DFT-LDA predicts that tetragonal NiRh (P4/mmm) has a density of states within about 0.2 eV of the Fermi level of 1.561 states/eV per atom, a mean Fermi velocity of 3.229 10⁵ m/s, a Drude plasma energy (mean over directions) of 7.449 eV, a Drude plasma energy (in the basal plane) of 7.568 eV, a Drude plasma energy (along c) of 7.205 eV and a resistivity times mean free path, ρλ (mean over directions) of 4.071 10⁻¹⁶ Ω m².
DFT (PBEsol) predicts that MoSi2-type PdTi<sub>2</sub> has a density of states within about 0.2 eV of the Fermi level of 0.620 states/eV per atom, a mean Fermi velocity of 4.239 10⁵ m/s, a shear modulus (Hill average) of 68.45 GPa, a Young's modulus (Hill average) of 179.1 GPa, an elastic constant C11 of 238.4 GPa and an elastic constant C12 of 110.9 GPa.
DFT-LDA predicts that trigonal Nb<sub>2</sub>Ta<sub>3</sub>HfC<sub>3</sub> (P3m1) (remark: doubtful) has a density of states within about 0.2 eV of the Fermi level of 0.511 states/eV per atom.
r2SCAN meta-GGA gives hexagonal In<sub>3</sub>Rh<sub>2</sub>La<sub>3</sub> (P-62m) a density of states within about 0.2 eV of the Fermi level of 0.680 states/eV per atom.
rSCAN gives tetragonal ScIrRhSi2 (I-4m2) a density of states within about 0.2 eV of the Fermi level of 0.369 states/eV per atom.
DFT-LDA gives orthorhombic Ag<sub>5</sub>Ni (Cmmm) (+1.5% biaxial strain in the (001) plane, other dimensions held) a density of states within about 0.2 eV of the Fermi level of 0.404 states/eV per atom.
HSEsol+SOC gives orthorhombic Ga<sub>2</sub>NSb (Pmc2<sub>1</sub>) a density of states within about 0.2 eV of the Fermi level of 0.119 states/eV per atom.
HSE06+D3(BJ) predicts that 1T-zirconium ditelluride has a density of states within about 0.2 eV of the Fermi level of 0.216 states/eV per atom and a mean Fermi velocity of 5.338 10⁵ m/s.
DFT-LDA predicts that tetragonal Cu<sub>2</sub>Ta<sub>2</sub>Si<sub>2</sub>AsP (P4mm) has a density of states within about 0.2 eV of the Fermi level of 0.385 states/eV per atom.
HSE06 hybrid DFT predicts that monoclinic PtVGe (P2<sub>1</sub>/m) (+4.5% biaxial strain in the (100) plane) has a density of states within about 0.2 eV of the Fermi level of 0.396 states/eV per atom, an energy relative to the unstrained cell of 44.88 meV/atom and a mean in-plane stress, positive in tension of 9.733 GPa.
DFT-LDA gives rhombohedral dimolybdenum nitride (R-3m) (at 2 GPa) a density of states within about 0.2 eV of the Fermi level of 0.553 states/eV per atom and a mean Fermi velocity of 4.260 10⁵ m/s.
HSE06 hybrid DFT gives Ta3AlC (Cmcm) a density of states within about 0.2 eV of the Fermi level of 0.256 states/eV per atom.
DFT-LDA predicts that hexagonal BiAgSr (P-6m2) has a density of states within about 0.2 eV of the Fermi level of 0.241 states/eV per atom and a mean Fermi velocity of 3.968 10⁵ m/s.
In the lab, Ir (Fm-3m) shows a product of resistivity and mean free path of 3.8 10⁻¹⁶ Ω m² (film, 295 K, by Fuchs' model, Fuchs-Sondheimer fit of resistivity against thickness). vdW-DF2 gives fcc iridium (Fm-3m) (-1.6% biaxial strain in the (111) plane) a density of states within about 0.2 eV of the Fermi level of 1.112 states/eV per atom, a mean Fermi velocity of 6.766 10⁵ m/s, a Drude plasma energy (mean over directions) of 9.805 eV, a Drude plasma energy (in the basal plane) of 9.816 eV, a Drude plasma energy (along c) of 9.784 eV and a resistivity times mean free path, ρλ (mean over directions) of 3.867 10⁻¹⁶ Ω m².
TPSS predicts that rhombohedral AlTiBiLaO<sub>6</sub> (R3) has a density of states within about 0.2 eV of the Fermi level of 0.129 states/eV per atom, a spin polarisation near the Fermi level of 89.99 % and a largest spin moment on one atom of 0.721 μB.
rVV10 predicts that monoclinic Hf<sub>3</sub>Se<sub>4</sub>Te<sub>2</sub> (C2/m) (-4.5% biaxial strain in the (100) plane, other dimensions held) has a density of states within about 0.2 eV of the Fermi level of 0.203 states/eV per atom, an energy relative to the unstrained cell of 34.82 meV/atom and a mean in-plane stress, positive in tension of -4.924 GPa.
LAK gives TiRu2AgAl2 (Cmmm) a density of states within about 0.2 eV of the Fermi level of 0.513 states/eV per atom.
DFT (PBEsol) predicts that tetragonal ZnFr<sub>2</sub>F<sub>5</sub> (P4/mmm) (+2% uniaxial strain along [110], other dimensions held) (remark: doubtful: the average over energy may be far from the value at the Fermi level itself, and can even change the other way) has a density of states within about 0.2 eV of the Fermi level of 0.892 states/eV per atom.
HSE12s predicts that tetragonal Au<sub>3</sub>Co (P4/mmm) (remark: not the ground state) has a density of states within about 0.2 eV of the Fermi level of 0.259 states/eV per atom, a spin polarisation near the Fermi level of -11.67 % and a largest spin moment on one atom of 2.641 μB.
WC gives cubic Zn<sub>2</sub>AgPd (Fm-3m) a density of states within about 0.2 eV of the Fermi level of 0.310 states/eV per atom and a mean Fermi velocity of 11.40 10⁵ m/s.
LAK predicts that monoclinic NbCaBa<sub>2</sub>O<sub>6</sub> (C2/m) (-1.5% uniaxial strain along [100]) has a density of states within about 0.2 eV of the Fermi level of 0.922 states/eV per atom.
rev-vdW-DF2 predicts that cubic InBa<sub>3</sub>O (Pm-3m) (+1% biaxial strain in the (001) plane) has a density of states within about 0.2 eV of the Fermi level of 0.975 states/eV per atom.
SOGGA11 predicts that CdPdNiIn (F-43m) has a density of states within about 0.2 eV of the Fermi level of 0.533 states/eV per atom and a mean Fermi velocity of 6.956 10⁵ m/s.
HSE06 hybrid DFT gives tetragonal Ga<sub>5</sub>FeLa (P4/mmm) (remark: not the ground state; doubtful) a density of states within about 0.2 eV of the Fermi level of 0.333 states/eV per atom, a shear modulus (Hill average) of 57.28 GPa, a Young's modulus (Hill average) of 140.9 GPa, an elastic constant C11 of 169.2 GPa, an elastic constant C12 of 36.07 GPa and an elastic constant C13 of 53.50 GPa.